Computed values

orthorhombic ordered W$_{0.75}$Mo$_{0.25}$Si$_2$ (space group Pmmm), $\mathrm{In_{Si}}$ (next to 5 Si and 5 W), site fraction 1/16; PBE; energy of substitution: 2.5 eV
trigonal Se1 Te1 W1 (space group P$\bar{3}$m1), atomically thin sheet, 4-layer; LDA; CBM depth below vacuum: 3.7 eV
stishovite (silica); PBE; computed band gap: 5.2 eV; vs observed: optical gap 8.75 eV (single crystal, 290 K, optical absorption threshold)
Ge2Si3 (space group C2/m), (110) surface, 7.7 Å film, hydrogen-capped; RPBE; CBM depth below vacuum: 3.2 eV
orthorhombic Ge1 Ni1 Pd1 Si1 (space group Pmc2$_1$); RPBE; computed band gap: 0.0 eV
tetragonal thallium tetrafluoroaluminate (space group P4/mmm), $\mathrm{O_{F}}$ (1-fold site), 12.5% O-doped; PBEsol; net magnetic moment of the simulation cell (spin only): 1 μ_B; maximum site-projected spin moment: 0.616 μ_B
orthorhombic Al4 As2 P1 Sb1 (space group Pmm2), $\mathrm{S_{P}}$, site fraction 1/4; PBEsol; a-axis lattice constant: 4.094 Å; b: 8.154 Å; c lattice constant: 5.656 Å; average bond length at the dopant site (4 nearest neighbors): 2.452 Å; volume change per atom: -0.376 %
GaAlAs2 (space group P3m1), neutral As vacancy (site 5 of 6), 36-atom cell, from the pure elements; PBE (remark: doubtful); defect formation energy: 3.1 eV